Crystal  Symmetry  System  Functional  Remark  Result  measured
cotunnite-type PbBr2  Pnma  at 2 gigapascals  PET-OMAD-S (machine-learned potential)  -  shear modulus (Hill average) 10.03 GPa; Young's modulus (Hill average) 27.49 GPa; Poisson's ratio (Hill average) 0.371; longitudinal speed of sound in a polycrystal 2.587 km/s; transverse speed of sound in a polycrystal 1.172 km/s; elastic Debye temperature 129.8 K  -
Ba2NiSbO6  Fm-3m  -  PET-OMAD-S (machine-learned potential)  -  shear modulus (Hill average) 82.06 GPa; Young's modulus (Hill average) 206.7 GPa; elastic constant C11 231.9 GPa; elastic constant C12 98.96 GPa; elastic constant C44 94.50 GPa; Poisson's ratio (Hill average) 0.260  -
Zn3S2Te  I-4m2  -  PET-OMat-S (machine-learned potential)  -  shear modulus (Hill average) 26.99 GPa; Young's modulus (Hill average) 69.93 GPa; elastic constant C11 105.3 GPa; elastic constant C12 22.44 GPa; elastic constant C13 44.83 GPa; elastic constant C33 78.44 GPa  -
MgScNO  P4/mmm  -  GGA-PBEsol  -  shear modulus (Hill average) 142.2 GPa; Young's modulus (Hill average) 339.9 GPa; elastic constant C11 381.1 GPa; elastic constant C12 71.50 GPa; elastic constant C13 102.8 GPa  -
In2SSe2  Imm2  -  GGA-PBEsol  -  shear modulus (Hill average) 13.13 GPa; Young's modulus (Hill average) 33.27 GPa; Poisson's ratio (Hill average) 0.267; longitudinal speed of sound in a polycrystal 2.864 km/s; transverse speed of sound in a polycrystal 1.615 km/s  -
GaAl4As4Sb  Imm2  -  PET-OMAD-S (machine-learned potential)  -  shear modulus (Hill average) 33.83 GPa; Young's modulus (Hill average) 85.78 GPa; Poisson's ratio (Hill average) 0.268; Vickers hardness (empirical estimate) 5.109 GPa; longitudinal speed of sound in a polycrystal 5.077 km/s; transverse speed of sound in a polycrystal 2.859 km/s  -
Cd2HgZnSe4  R3m  -  GGA-PBEsol  -  shear modulus (Hill average) 16.81 GPa; Young's modulus (Hill average) 45.67 GPa; elastic constant C11 78.58 GPa; elastic constant C12 40.61 GPa; elastic constant C13 38.52 GPa; elastic constant C33 91.95 GPa  -
MgTl2SiTe4  I-42m  -  PET-OMat-S (machine-learned potential)  -  shear modulus (Hill average) 9.05 GPa; Young's modulus (Hill average) 23.58 GPa; elastic constant C11 28.87 GPa; elastic constant C12 13.62 GPa; elastic constant C13 12.56 GPa; elastic constant C33 47.80 GPa  -
WB2  Pmmn  -  PET-OMAD-S (machine-learned potential)  -  shear modulus (Hill average) 186.2 GPa; Young's modulus (Hill average) 460.4 GPa; Poisson's ratio (Hill average) 0.236; longitudinal speed of sound in a polycrystal 6.680 km/s; transverse speed of sound in a polycrystal 3.926 km/s; elastic Debye temperature 613.6 K  -
Cd3Zn2Se3Te2  Cm  -  MACE-MPA-0+D3(BJ) (machine-learned potential)  -  shear modulus (Hill average) 15.20 GPa; Young's modulus (Hill average) 41.17 GPa; Poisson's ratio (Hill average) 0.354; longitudinal speed of sound in a polycrystal 3.471 km/s; transverse speed of sound in a polycrystal 1.651 km/s; elastic Debye temperature 180.8 K  -
W6GeSi2  P-62m  -  PET-OMat-S (machine-learned potential)  -  shear modulus (Hill average) 56.89 GPa; Young's modulus (Hill average) 158.5 GPa; elastic constant C11 298.6 GPa; elastic constant C12 218.8 GPa; elastic constant C13 221.7 GPa; elastic constant C33 298.0 GPa  -
Ge4I3Br5  Cm  -  DFT-LDA  -  shear modulus (Hill average) 11.17 GPa; Young's modulus (Hill average) 28.48 GPa; highest zone-centre vibration of the computed cell 197.0 cm⁻¹; energy of mixing from GeI2 and GeBr2 in the P-3m1 structure 5.930 meV/atom; Poisson's ratio (Hill average) 0.275  -
Cs2H2SSe  Pm  -  SevenNet-l3i5 (machine-learned potential)  doubtful: it relaxed to a cell whose proportions differ from the given one's by over 8%  shear modulus (Hill average) 4.34 GPa; Young's modulus (Hill average) 11.24 GPa; Poisson's ratio (Hill average) 0.294; longitudinal speed of sound in a polycrystal 2.204 km/s; transverse speed of sound in a polycrystal 1.190 km/s; elastic Debye temperature 121.8 K  -
Cd4ZnSTe4  Cm  -  Stillinger-Weber (force field)  -  shear modulus (Hill average) 22.15 GPa; Young's modulus (Hill average) 57.60 GPa; Poisson's ratio (Hill average) 0.300; longitudinal speed of sound in a polycrystal 3.689 km/s; transverse speed of sound in a polycrystal 1.970 km/s; elastic Debye temperature 209.1 K  -
LaCoPt2Al2  Cccm  -  PET-OMat-S (machine-learned potential)  -  shear modulus (Hill average) 70.32 GPa; Young's modulus (Hill average) 179.4 GPa; highest zone-centre vibration of the computed cell 402.6 cm⁻¹; Poisson's ratio (Hill average) 0.276; longitudinal speed of sound in a polycrystal 4.729 km/s; transverse speed of sound in a polycrystal 2.633 km/s  -
MgPdAu6  I4/mmm  -  PET-OMat-S (machine-learned potential)  -  shear modulus (Hill average) 22.04 GPa; Young's modulus (Hill average) 62.40 GPa; elastic constant C11 146.9 GPa; elastic constant C12 115.9 GPa; elastic constant C13 112.5 GPa; elastic constant C33 138.0 GPa  -
Al4GeSiO10  Amm2  -  rigid-ion Morse (force field)  doubtful: it relaxed to a cell whose proportions differ from the given one's by over 8%  shear modulus (Hill average) 87.63 GPa; Young's modulus (Hill average) 229.1 GPa; Poisson's ratio (Hill average) 0.307; longitudinal speed of sound in a polycrystal 8.888 km/s; transverse speed of sound in a polycrystal 4.689 km/s; elastic Debye temperature 734.4 K  -
TaNi2Cu  I-4m2  -  EAM (force field)  -  shear modulus (Hill average) 73.86 GPa; Young's modulus (Hill average) 197.1 GPa; elastic constant C11 285.4 GPa; elastic constant C12 209.4 GPa; elastic constant C13 154.3 GPa; elastic constant C33 219.2 GPa  -
RbAuSeS2  C2/c  -  MACE-MPA-0 (machine-learned potential)  doubtful: it relaxed to a cell whose proportions differ from the given one's by over 8%  shear modulus (Hill average) 4.99 GPa; Young's modulus (Hill average) 13.17 GPa; Poisson's ratio (Hill average) 0.320; longitudinal speed of sound in a polycrystal 2.035 km/s; transverse speed of sound in a polycrystal 1.048 km/s; elastic Debye temperature 111.1 K  -
Be2GeSiP4  I-4  -  MACE-MPA-0 (machine-learned potential)  -  shear modulus (Hill average) 53.27 GPa; Young's modulus (Hill average) 133.3 GPa; elastic constant C11 134.9 GPa; elastic constant C12 65.42 GPa; elastic constant C13 67.41 GPa; elastic constant C33 135.0 GPa  -
Li2InGaTe4  I-42m  -  MACE-MPA-0 (machine-learned potential)  -  shear modulus (Hill average) 11.73 GPa; Young's modulus (Hill average) 30.79 GPa; elastic constant C11 38.45 GPa; elastic constant C12 25.15 GPa; elastic constant C13 21.53 GPa; elastic constant C33 34.80 GPa  -
CuZnInSe3  Cm  -  PET-OMat-S+D3(BJ) (machine-learned potential)  -  shear modulus (Hill average) 22.12 GPa; Young's modulus (Hill average) 59.15 GPa; Poisson's ratio (Hill average) 0.337; longitudinal speed of sound in a polycrystal 4.008 km/s; transverse speed of sound in a polycrystal 1.988 km/s; elastic Debye temperature 231.1 K  CuZnInSe3 (alloy, F-43m): Debye temperature = 223 K (calorimetric, fit of Cp/T against T² below 6 K)
HfMoCu  P4/nmm  -  PET-OMat-S (machine-learned potential)  -  shear modulus (Hill average) 74.49 GPa; Young's modulus (Hill average) 193.8 GPa; elastic constant C11 255.8 GPa; elastic constant C12 118.1 GPa; elastic constant C13 113.3 GPa; elastic constant C33 258.6 GPa  -
BaCaSe2  R-3m  -  PET-OMAD-S (machine-learned potential)  -  shear modulus (Hill average) 25.47 GPa; Young's modulus (Hill average) 63.83 GPa; elastic constant C11 72.67 GPa; elastic constant C12 24.52 GPa; elastic constant C13 30.43 GPa; elastic constant C33 72.19 GPa  -
Cd2SnSiAs4  I-4  -  PET-OMAD-S (machine-learned potential)  -  shear modulus (Hill average) 25.86 GPa; Young's modulus (Hill average) 67.61 GPa; elastic constant C11 82.75 GPa; elastic constant C12 48.15 GPa; elastic constant C13 46.75 GPa; elastic constant C33 77.61 GPa  -
CsPdO6Cl  P312  -  GGA-PBEsol  -  shear modulus (Hill average) 26.85 GPa; Young's modulus (Hill average) 70.30 GPa; elastic constant C11 165.0 GPa; elastic constant C12 72.74 GPa; elastic constant C13 19.46 GPa  -
Pt2CuGa  Pmmm  -  MACE-MPA-0 (machine-learned potential)  -  shear modulus (Hill average) 54.00 GPa; Young's modulus (Hill average) 148.0 GPa; Poisson's ratio (Hill average) 0.371; longitudinal speed of sound in a polycrystal 4.154 km/s; transverse speed of sound in a polycrystal 1.883 km/s; elastic Debye temperature 260.6 K  -
RuPdInGa  Pmmm  -  PET-OMAD-S (machine-learned potential)  -  shear modulus (Hill average) 65.42 GPa; Young's modulus (Hill average) 173.3 GPa; Poisson's ratio (Hill average) 0.325; longitudinal speed of sound in a polycrystal 4.853 km/s; transverse speed of sound in a polycrystal 2.474 km/s; elastic Debye temperature 333.0 K  -
Cd3N2  P63/mmc  -  GGA-PBEsol  -  shear modulus (Hill average) 27.76 GPa; Young's modulus (Hill average) 76.68 GPa; elastic constant C11 149.5 GPa; elastic constant C12 114.3 GPa; elastic constant C13 71.70 GPa; elastic constant C33 157.8 GPa  -
Li3PO4  P-3m1  -  rVV10  -  shear modulus (Hill average) 36.07 GPa; Young's modulus (Hill average) 92.90 GPa; elastic constant C11 124.0 GPa; elastic constant C12 73.81 GPa; elastic constant C13 38.80 GPa  -
SrAs2  P21/m  -  MACE-MPA-0 (machine-learned potential)  -  shear modulus (Hill average) 21.78 GPa; Young's modulus (Hill average) 55.60 GPa; Poisson's ratio (Hill average) 0.277; longitudinal speed of sound in a polycrystal 3.737 km/s; transverse speed of sound in a polycrystal 2.076 km/s; elastic Debye temperature 232.3 K  -
Mg2PbGePAs3  P1  -  PET-OMAD-S (machine-learned potential)  -  shear modulus (Hill average) 20.04 GPa; Young's modulus (Hill average) 53.11 GPa; Poisson's ratio (Hill average) 0.325; longitudinal speed of sound in a polycrystal 4.075 km/s; transverse speed of sound in a polycrystal 2.074 km/s; elastic Debye temperature 233.5 K  -